rhombohedral MgB2TiO6 (R-3) by PBE => shear modulus (Hill average) 84.11 GPa, Young's modulus (Hill average) 210.5 GPa, elastic constant C11 330.1 GPa, elastic constant C12 93.47 GPa, elastic constant C13 70.10 GPa
orthorhombic Cd3SeTe2 (Imm2), in the Hg3SeTe2 lattice by Stillinger-Weber (force field) => shear modulus (Hill average) 22.89 GPa, Young's modulus (Hill average) 58.89 GPa, Poisson's ratio (Hill average) 0.286, longitudinal speed of sound in a polycrystal 3.615 km/s, transverse speed of sound in a polycrystal 1.978 km/s, elastic Debye temperature 207.3 K
cubic AuAgSc2 (Fm-3m) by MACE-MPA-0 (machine-learned potential) => shear modulus (Hill average) 36.47 GPa, Young's modulus (Hill average) 94.70 GPa, elastic constant C11 112.7 GPa, elastic constant C12 61.10 GPa, elastic constant C44 46.00 GPa, Poisson's ratio (Hill average) 0.298
CoNiAl2 (R3m) by PET-OMat-S (machine-learned potential) => shear modulus (Hill average) 55.99 GPa, Young's modulus (Hill average) 146.7 GPa, elastic constant C11 185.7 GPa, elastic constant C12 111.4 GPa, elastic constant C13 66.65 GPa, elastic constant C33 306.3 GPa
BiInGa2O6 (R3) by SevenNet-l3i5 (machine-learned potential) => shear modulus (Hill average) 52.57 GPa, Young's modulus (Hill average) 141.0 GPa, elastic constant C11 247.9 GPa, elastic constant C12 130.9 GPa, elastic constant C13 96.66 GPa, elastic constant C33 203.4 GPa
δ-HAlO2 (Pmn21) by MACE-MPA-0+D3(BJ) (machine-learned potential) => shear modulus (Hill average) 142.1 GPa, Young's modulus (Hill average) 323.2 GPa, energy relative to the Pnma structure 17.78 meV/atom; vs experimental value: shear modulus 145.2 GPa (single crystal, Brillouin scattering)
tetragonal Hf2Sn2PI (P4mm) by PET-OMat-S (machine-learned potential) => shear modulus (Hill average) 33.65 GPa, Young's modulus (Hill average) 89.43 GPa, elastic constant C11 121.6 GPa, elastic constant C12 80.11 GPa, elastic constant C13 51.54 GPa, elastic constant C33 177.1 GPa
tetragonal ordered KCl0.5Br0.5 (P4/mmm), in the Tl2ClBr lattice by PBE => shear modulus (Hill average) 6.05 GPa, Young's modulus (Hill average) 16.01 GPa, elastic constant C11 40.33 GPa, elastic constant C12 2.27 GPa, elastic constant C13 2.55 GPa
orthorhombic Pt4Ni2Ge3 (Amm2) by PET-OMat-S (machine-learned potential) => shear modulus (Hill average) 37.97 GPa, Young's modulus (Hill average) 106.1 GPa
Mg5HgSe2Te4 (P3m1) by PET-MAD-S 1.6 (machine-learned potential) => shear modulus (Hill average) 13.23 GPa, Young's modulus (Hill average) 35.69 GPa, elastic constant C11 58.50 GPa, elastic constant C12 31.94 GPa, elastic constant C13 26.76 GPa, elastic constant C33 65.46 GPa
cinnabar-type CdTe (P3221) by LDA+SOC => shear modulus (Hill average) 18.33 GPa, Young's modulus (Hill average) 49.02 GPa, elastic constant C11 69.69 GPa, elastic constant C12 33.22 GPa, elastic constant C13 42.81 GPa, elastic constant C33 77.38 GPa; vs experimental value: CdTe (F-43m): shear modulus 14.2 GPa, Young's modulus 38.4 GPa
Fe9NiPd2 (P4/mmm) by EAM (force field) (remark: doubtful: it relaxed to a cell whose proportions differ from the given one's by over 8%) => shear modulus (Hill average) 68.00 GPa, Young's modulus (Hill average) 180.5 GPa, elastic constant C11 295.1 GPa, elastic constant C12 79.49 GPa, elastic constant C13 150.8 GPa, elastic constant C33 212.1 GPa
Ir by CHGNet 0.3.0 (machine-learned potential) => shear modulus (Hill average) 76.33 GPa, Young's modulus (Hill average) 213.5 GPa, elastic constant C11 432.4 GPa, elastic constant C12 309.7 GPa, elastic constant C44 88.32 GPa, Poisson's ratio (Hill average) 0.399; vs experimental value: shear modulus 214 GPa, Young's modulus 530 GPa (fcc, 298 K, annealed), C11 580 GPa (fcc, 298 K), C12 242 GPa (fcc, 298 K), C44 256 GPa (single crystal, 300 K), Poisson's ratio 0.26
tetragonal Ga2AlP2Sb (I-4m2) by PET-MAD-S 1.6 (machine-learned potential) => shear modulus (Hill average) 41.09 GPa, Young's modulus (Hill average) 102.5 GPa, elastic constant C11 126.9 GPa, elastic constant C12 25.73 GPa, elastic constant C13 49.22 GPa, elastic constant C33 105.7 GPa
cubic ordered Ge0.5Sn0.5O2 (F-43m) by PBE => shear modulus (Hill average) 18.43 GPa, Young's modulus (Hill average) 51.73 GPa, elastic constant C11 101.2 GPa, elastic constant C12 83.09 GPa, elastic constant C44 29.59 GPa
rhombohedral Ga2Al2AsSb3 (R3m) by PBEsol => shear modulus (Hill average) 27.72 GPa, Young's modulus (Hill average) 71.24 GPa, elastic constant C11 93.66 GPa, elastic constant C12 40.85 GPa, elastic constant C13 29.44 GPa, elastic constant C33 110.0 GPa